Calculated properties

Au$_4$Hg$_2$Pb (#166) / the learned potential PET-MAD, at its own relaxed structure and not DFT's / volume V after geometry optimisation with a machine-learned force field: 21.73 A^3/atom / formation energy ΔE$_f$ with structures relaxed and evaluated by a machine-learned interatomic potential: 0.011 eV atom⁻¹ / energy relative to competing phases from a machine-learning potential at its own optimized geometries: 40 meV atom⁻¹
AcBiTe (#139) / optB86b-vdW / atomic volume: 35 A^3/atom
CsAu$_3$S$_2$ (#164) / r2SCAN+rVV10 / effective mass of electrons: 0.37 m_e
KGa$_4$ (#139) / DFT (r2SCAN) / calculated E$_g$: 0.0 eV
AuBr (P42/ncm) / DFT (r2SCAN) / effective mass of electrons: 0.63 m_e
bismuth disulfide (BiS$_2$) (#12) / r2SCAN+D4 / highest hole effective mass in any crystal direction: 2.23 m_e / VB1–VB2 splitting at the VBM: 0.14 eV / hole Fermi surface complexity factor: 4.0
TlBaScBr$_6$ (#4) / DFT (r2SCAN) / r2SCAN high-frequency relative permittivity: 3.84
WO2Cl2 (Imm2) / hybrid DFT (HSE06) / calculated E$_g$^dir: 2.89 eV; vs measured: WO2Cl2 (Cc): band gap 2.8 eV (UV-vis diffuse reflectance)
B1 yttrium antimonide / r2SCAN+rVV10 / volumetric mass density: 5.92 g/cc / atomization energy per atom: 4.97 eV atom⁻¹ / N(E$_F$): 0.111 per eV per atom; vs measured: density 5.97 g/cm³ (298 K), cohesive energy 911 kJ/mol, or 4.72 eV per atom (heats of formation)
LiTlTe (Pnma) / r2SCAN+rVV10 / calculated E$_g$: 1.4 eV
SrGaN (#129) / DFT (r2SCAN) / atomic volume: 19 A^3/atom
YNi$_4$P$_2$ (#136) / DFT (r2SCAN) / width of the energy window where the principal components of Re ε differ in sign: 0.00 eV / C*: 8 / perceptual lightness L*: 74 / CIELAB a*: 3 / b*: 8 / smallest eigenvalue of the plasma frequency tensor: 2.59 eV
Tl2HgGeS4 (I-42m) / hybrid DFT (HSE06) / calculated E$_g$: 1.6 eV
Ac$_2$Mo$_3$Si$_4$ (#14) / r2SCAN, for the best-conducting or the mean polarisation (remark: above a zero of ε1 at 0.52 eV that is too damped to count) / E$_{pl}$ of the lowest plasmon mode (best-conducting or average polarization): 15.18 eV
molybdenum dihydride (MoH$_2$) (#186) / PBEsol with the coupling to phonons / γ: 2.77 mJ/(mol K²)
ScReB$_2$ (#62) / DFT (r2SCAN) / root mean square Fermi velocity: 2.74 10⁵ m/s